DFT results

- Li₂CdSnS₄ in I-42m, +3% biaxial strain in the (001) plane, other dimensions held: DFT-PBEsol (remark: without LO-TO splitting) maximum zone-center phonon frequency (no LO-TO splitting) 339 1/cm
- TiPtAuCu in I-4m2: SG4 volume per atom 14.5 A^3/atom
- PdCu₄ in I4/m: DFT (LDA) volume per atom 11.7 A^3/atom; vs measured: PdCu4 (P42/m): volume 12.44 Å³/atom (diffraction)
- Ba₃SiS₅ in I4/mcm: r²SCAN+D3(BJ) formation energy from the elements -2.11 eV per atom
- Ga₂PN in P4/mmm, +2.4% biaxial strain in the (001) plane: LAK density of electronic states g(E) within roughly 0.2 eV on either side of the Fermi level 0.457 states/eV per atom, average band velocity magnitude at EF 4.484 10⁵ m/s, mean biaxial stress (tension positive) 4.745 GPa
- cubic Laves phase LaRu₂: DFT (r2SCAN) density of electronic states g(E) within roughly 0.2 eV on either side of the Fermi level 1.267 states/eV per atom
- ZrAgSi in P-6m2: r²SCAN-L volume per atom 17.6 A^3/atom
- BiSBr in P2₁/m: HSE06+D3 lowest q = 0 optical phonon frequency ν_opt (minus sign if imaginary) 38.56 1/cm
- HfTaNbC₂ in Imm2, +2% biaxial strain in the (001) plane, other dimensions held: DFT-PBEsol density of electronic states g(E) within roughly 0.2 eV on either side of the Fermi level 0.328 states/eV per atom, ΔE vs. the undeformed cell 19.86 meV per atom, mean biaxial stress (tension positive) 11.11 GPa
- TaNbCN in Pmn2₁: MACE-MPA-0 (machine-learned potential) B0 313 GPa
- GaAl₆As₇ in R3m: DFT-PBEsol directionally averaged hole effective mass (harmonic mean) 0.230 m_e, Voigt–Reuss–Hill shear modulus 40.07 GPa, Hill-averaged Young's modulus 101.4 GPa, elastic stiffness constant C11 133.0 GPa, elastic stiffness constant C12 45.41 GPa
- Al₇N₂P₄As in R3m: DFT-PBEsol elastic stiffness constant C44 39.64 GPa, Voigt-Reuss-Hill Poisson ratio ν_VRH 0.309, empirical-model Hv 6.318 GPa, longitudinal sound speed in the polycrystalline material 7.368 km/s, polycrystalline transverse sound velocity 3.873 km/s, Debye temperature ΘD from the average sound velocity 495.0 K